Computed values

r2SCAN+rVV10 run on Ta4CuAgAl6 in C2/m finished: volume = 16 Å3/atom
r2SCAN meta-GGA run on cubic CdHg₃Se₄ in P-43m, no. 215 finished: direction-averaged lattice contribution to the thermal conductivity at room temperature = 0.597 W/m-K, orientation-averaged phonon thermal conductivity at room temperature for isotopically pure material = 0.598 W/m-K
PET-OMAD-S (machine-learned potential) run on monoclinic Ag₂Al₂STeSe₂ in C2, no. 5, +0.5% biaxial strain parallel to (001) finished: strain energy Es = 0.255 meV per atom, ⟨σ∥⟩ (tension positive) = 0.340 GPa
rVV10 run on monoclinic In₃TeS₂ in C2/m, no. 12 finished: volume = 31 Å3/atom
DFT (PBEsol) run on triclinic In₅GaAl₂O₁₂ in P1, no. 1, +2% biaxial strain parallel to (100) finished: volume = 12 Å3/atom
MACE-MPA-0 (machine-learned potential) run on hexagonal KGaO₂ in P6₃/mmc, no. 194 finished: volume = 13 Å3/atom; vs expt.: KGaO2 (Pbca): volume = 15.07 Å³/atom (diffraction)
DFT (PBEsol) run on orthorhombic ZrHfNiSi₃ in Amm2, no. 38, in the ZrTiNiSi₃ lattice finished: density of states within about 0.2 eV of the Fermi energy = 0.597 states/eV per atom
SevenNet-l3i5 (machine-learned potential) run on cubic Laves phase ZrCr₂ finished: volume = 15 Å3/atom; vs expt.: volume = 15.65 Å³/atom (diffraction)
r2SCAN meta-GGA run on tetragonal Cd₂SnSiP₄ in I-42m, no. 121 finished: crystal density = 4.424 g/cm³, mean NN distance = 2.375 Å, a = 5.593 Å, length of lattice vector c = 11.89 Å, ⟨dNN⟩ (P site, 4-fold coordination) = 2.479 Å
DFT (PBEsol) run on orthorhombic Ru₂NiPtO₈ in Immm, no. 71, in the Ru₂PdPtO₈ lattice finished: lowest zone-centre optic mode frequency (negative when imaginary) = 160.4 cm^-1
DFT (PBEsol) run on trigonal BaNiZnBr₆ in P312, no. 149 finished: lowest zone-centre optic mode frequency (negative when imaginary) = 38.34 cm^-1
DFT (PBEsol) run on ScFeO3 in Amm2 (remark: not the ground state) finished: longitudinal acoustic velocity (polycrystalline average) = 6.512 km s⁻¹, polycrystalline transverse sound velocity = 3.318 km s⁻¹, ΘD (elastic) = 479.0 K